DFT results

We ran PBE on wurtzite GaSb in P63mc and found that its density is 5.301 g/cm³, its mean distance to the nearest neighbour is 2.688 Å, its lattice constant a is 4.380 Å, its lattice constant c is 7.219 Å and its shortest distance from Ga to another atom is 2.688 Å. Measurements on GaSb (F-43m) find a density of 5.619 g/cm³ (single crystal, 293 K).

When cubic iron(II,III) oxide is calculated with PBE, the density of states within about 0.4 eV of the Fermi level is 0.447 states/eV per atom, the spin polarisation near the Fermi level is -76.74 % and the largest spin moment on one atom is 3.372 μB. When it is measured, the ordered moment is 3.82 μB (for Fe, A site, polarized neutron diffraction).

When AuPTe2O8 in P2 is calculated with PBEsol (remark: doubtful), the mean electron effective mass is 1.23 m_e.

When GdRuNiSi2 in I-4m2 (+2.25% uniaxial strain along [001], other dimensions held) is calculated with PBE, the mean distance to the nearest neighbour is 2.517 Å, the shortest distance from Si to its first shell of neighbours is 2.372 Å and the longest distance from Si to its first shell of neighbours is 2.575 Å.

We ran r²SCAN on In2GaSe3 in C2/m and found that its theoretical smallest direct gap is 1.366 eV.

We ran revPBE on TiBiRu2O6 in R3 (remark: doubtful: it includes the strain energy of another functional's geometry) and found that its formation energy is -1.23 eV/atom.

We ran PBE+D3(BJ) on ordered Hg0.5Zn0.5S in P3m1 (biaxial ε_∥ = +0.5%, (10-10) plane) and found that its volume is 22.9 Å³/atom.

We ran PBEsol on AgNiAsCl in R3m and found that its lattice constant a is 3.264 Å, its lattice constant c is 22.55 Å, its density is 6.633 g/cm³ and its mean distance to the nearest neighbour is 2.391 Å.

When trigonal tellurium in P3121 is calculated with PBE+D3(BJ), the lowest optical phonon at the zone centre (negative if imaginary) is 78.91 cm⁻¹.

We ran PBE on tetragonal zirconium dihydride and found that its elastic Debye temperature is 370.1 K.

When Ba3CdTa2O9 in P-3m1 (-0.75% biaxial strain in the (0001) plane) is calculated with SevenNet-0 (machine-learned potential), the energy relative to the unstrained cell is 1.203 meV/atom and the mean in-plane stress, positive in tension is -1.722 GPa.

We ran PBE on ZnAuCu in Imma and found that its density of states within about 0.2 eV of the Fermi level is 0.326 states/eV per atom.

When WSi2 (tungsten disilicide) in P6/mmm is calculated with r²SCAN, the volume is 13.7 Å³/atom. In experiments on WSi2 (I4/mmm), the volume is 13.48 Å³/atom (diffraction).

When Sr2TiSnO6 in I4/m (-4.5% biaxial strain in the (100) plane) is calculated with GLLB-SC (remark: doubtful), the mean electron effective mass is 0.88 m_e.

When Rb3GaO3 in C2/m is calculated with MACE-MPA-0+D3(BJ) (machine-learned potential), the volume is 20.1 Å³/atom.

When ordered Cs0.5K0.5Cl in Cmcm is calculated with PET-OMat-S (machine-learned potential) (remark: without LO-TO splitting), the highest zone-center phonon frequency is 168 cm-1.

When TiTaMo4 in P2/m (-1.5% biaxial strain in the (001) plane) is calculated with PBE, the density of states within about 0.2 eV of the Fermi level is 0.821 states/eV per atom, the energy relative to the unstrained cell is 7.257 meV/atom and the mean in-plane stress, positive in tension is -4.734 GPa.

We ran rev-vdW-DF2 on CrCo3Tl2Se4 in P-4m2 (+1.2% shear strain between [110] and [001]) (remark: doubtful) and found that its mean distance to the nearest neighbour is 2.543 Å, its shortest distance from Se to its first shell of neighbours is 2.340 Å and its longest distance from Se to its first shell of neighbours is 2.392 Å.

When Ti2TaMo3 in Cmmm (+1% biaxial strain in the (001) plane) is calculated with PET-OMAD-S (machine-learned potential), the volume is 15.8 Å³/atom.

When B1 lanthanum phosphide is calculated with r²SCAN, the volume is 28.0 Å³/atom. When it is measured, the volume is 27.18 Å³/atom (diffraction).

When alpha2-trititanium aluminide (biaxial ε_∥ = -2.25%, (0001) plane) is calculated with PBEsol, the strain normal to the (0001) plane is 1.237 %.

When Ta2MoHg in Fm-3m (at p = 4 GPa) is calculated with PBEsol, the volume is 17.2 Å³/atom.

We ran PBE+D4 on a nanosheet of GaS (gallium(II) sulfide) and found that its ionization energy is 6.27 eV.

When cubic perovskite lead zirconate is calculated with PBE, the formation energy is -2.46 eV/atom.